Computed values

Within SOGGA, InGa3P3Sb (P3m1) (at 2 GPa) (remark: without LO-TO splitting) is found to have a highest zone-center phonon of 378 cm-1.

Within DFT-PBEsol, Ga4AlSb2As3 (R3m) (remark: without LO-TO splitting) is found to have a highest zone-center phonon of 357 cm-1.

Nb3TiC2Ge2 (P3m1) was studied in DFT-PBEsol (remark: without LO-TO splitting), where its highest zone-center phonon equals 650 cm-1.

InGa3Te2Se2 (R3m) was studied in rVV10 (remark: without LO-TO splitting), where its highest zone-center phonon equals 265 cm-1.

Pd3Hg (I4/mmm) (constrained to the Pd3In lattice) was studied in HSE12s (remark: without LO-TO splitting), where its highest zone-center phonon equals 196 cm-1.

BaZrPb2O6 (P4mm) was studied in PBEsol0 (remark: without LO-TO splitting), where its highest zone-center phonon equals 727 cm-1.

Within DFT-HSE06, MgBe2SeS2 (Cc) (+2.4% uniaxial strain along [001]) (remark: without LO-TO splitting) is found to have a highest zone-center phonon of 558 cm-1.

Within SevenNet-l3i5 (machine-learned potential), In2GeBr2I2 (C2/m) (remark: without LO-TO splitting) is found to have a highest zone-center phonon of 138 cm-1.

GeSiO4 (Cmmm) (+1% biaxial strain parallel to (001)) was studied in DFT-r2SCAN (remark: without LO-TO splitting), where its highest zone-center phonon equals 886 cm-1.

VTeCl (C2/m) was studied in rVV10 (remark: without LO-TO splitting), where its highest zone-center phonon equals 321 cm-1.

B5N3PAs (Imm2) (shear strain of +1.5% between the [001] and [100] directions) was studied in PET-OMAD-S (machine-learned potential) (remark: without LO-TO splitting), where its highest zone-center phonon equals 1008 cm-1.

Within MACE-MPA-0 (machine-learned potential), ZrNbAl4 (F-43m) (remark: without LO-TO splitting) is found to have a highest zone-center phonon of 488 cm-1.

alpha-MgCl2 (R-3m) (+5.4% shear strain between [1-100] and [11-20]) was studied in rVV10 (remark: without LO-TO splitting), where its highest zone-center phonon equals 338 cm-1.

Pt5Se6Te4 (P3m1) (pressure: 1.5 GPa) was studied in r2SCAN+D3(BJ) (remark: without LO-TO splitting), where its highest zone-center phonon equals 210 cm-1.

Within DFT-r2SCAN, rhombohedral KNbO3 (R3m) (remark: without LO-TO splitting) is found to have a highest zone-center phonon of 591 cm-1. When it is measured, the highest zone-centre phonon is 600 cm⁻¹ (A1(TO) frequency).

Mg2TiO4 (P-3m1) was studied in DFT-PBEsol (remark: without LO-TO splitting), where its highest zone-center phonon equals 757 cm-1. In experiments on Mg2TiO4 (alloy, Fd-3m), the highest zone-centre phonon is 728 cm⁻¹ (Raman spectroscopy).

CuSnBiTe (R3m) was studied in DFT-r2SCAN (remark: without LO-TO splitting), where its highest zone-center phonon equals 185 cm-1.

LiLuNiSn (F-43m) was studied in DFT (LDA) (remark: without LO-TO splitting), where its highest zone-center phonon equals 392 cm-1.

orthorhombic SiS2 (Ibam) (ε_[100] = -1.5%, uniaxial) was studied in optPBE-vdW (remark: without LO-TO splitting), where its highest zone-center phonon equals 594 cm-1. In the lab, unstrained SiS2 (bulk chain structure of edge-sharing tetrahedra, Ibam) shows a highest zone-centre phonon of 630 cm⁻¹ (Raman).

TiCo3B (Pm-3m) (constrained to the ZrCo3B lattice) was studied in DFT-PBEsol (remark: without LO-TO splitting), where its highest zone-center phonon equals 681 cm-1.

Within DFT-r2SCAN, Ga4Pb (I4/m) (remark: without LO-TO splitting) is found to have a highest zone-center phonon of 156 cm-1.

Nb2Sn (Cmmm) was studied in optB88-vdW (remark: without LO-TO splitting), where its highest zone-center phonon equals 229 cm-1.

AlB2N3 (Imm2) (ε_[010] = -1%, uniaxial) was studied in DFT-r2SCAN (remark: without LO-TO splitting), where its highest zone-center phonon equals 962 cm-1.

Cd4HgTe5 (R3m) (pressure: 8 GPa) was studied in DFT-HSE06 (remark: without LO-TO splitting), where its highest zone-center phonon equals 190 cm-1.

RbPt2Se3 (R-3m) was studied in DFT-r2SCAN (remark: without LO-TO splitting), where its highest zone-center phonon equals 225 cm-1.

Within r2SCAN+D3(BJ), Au2BrI (P-421m) (pressure: 0.5 GPa) (remark: without LO-TO splitting) is found to have a highest zone-center phonon of 230 cm-1.

Within PET-OMat-S (machine-learned potential), PdAuIn2 (P-3m1) (remark: without LO-TO splitting) is found to have a highest zone-center phonon of 167 cm-1.

Within SevenNet-l3i5 (machine-learned potential), RbCs2As (Fm-3m) (remark: without LO-TO splitting) is found to have a highest zone-center phonon of 81 cm-1.

Within DFT-PBEsol, Zn4Al (C2/m) (remark: without LO-TO splitting) is found to have a highest zone-center phonon of 282 cm-1.

Sr2SiGeO6 (P21) (constrained to the Ba2SiGeO6 lattice) was studied in DFT-r2SCAN (remark: without LO-TO splitting), where its highest zone-center phonon equals 1006 cm-1.

Within DFT-HSE06, PbSnS3 (C2/m) (constrained to the BaSnS3 lattice) (remark: without LO-TO splitting) is found to have a highest zone-center phonon of 363 cm-1.

Within r2SCAN+D3(BJ), TiPt2S2Se4 (P3m1) (on the lattice of HfPt2S2Se4) (remark: without LO-TO splitting) is found to have a highest zone-center phonon of 320 cm-1.